{"formula": "Th2In", "sg": "I4/mcm, tetragonal", "case": "(201) slab", "xc": "r²SCAN+rVV10", "work function Φ [eV]": 3.46}
{"formula": "In2TiO5", "sg": "Pnma", "xc": "NEVPT2", "Cr³⁺ ⁴T2 band energy [eV]": 1.823, "energy of the ⁴T1(F) ligand-field band of trivalent chromium [eV]": 2.85}
{"formula": "GdTiSbO6", "sg": "Pna2_1, orthorhombic", "xc": "DFT (r2SCAN)", "E_form [eV atom⁻¹]": -2.84}
{"formula": "Zr3C2N", "sg": "P-3m1, trigonal", "case": "neutral V_N center, N-rich growth conditions", "xc": "DFT (r2SCAN)", "formation energy [eV]": 3.29}
{"formula": "V5Ga2C3", "sg": "R-3m, rhombohedral", "xc": "DFT (r2SCAN)", "magnetic moment per atom [μB per atom]": 0.00}
{"formula": "weberite-type Y3TaO7", "sg": "C222_1, orthorhombic", "xc": "DFT (r2SCAN)", "cell volume per atom [Å³/atom]": 13.3, "experimental value": "volume 13.17 Å³/atom (diffraction)"}
{"formula": "YHf15Ti16Al16", "sg": "P-3m1, trigonal", "xc": "DFT (r2SCAN)", "modulus of rigidity (G) [GPa]": 76, "Young's modulus [GPa]": 185}
{"formula": "Cu2ZnIn2S5", "sg": "Cm, monoclinic", "case": "(100) slab", "xc": "r²SCAN+rVV10", "remark": "may be polar", "γ_surf [J m-2]": 0.84}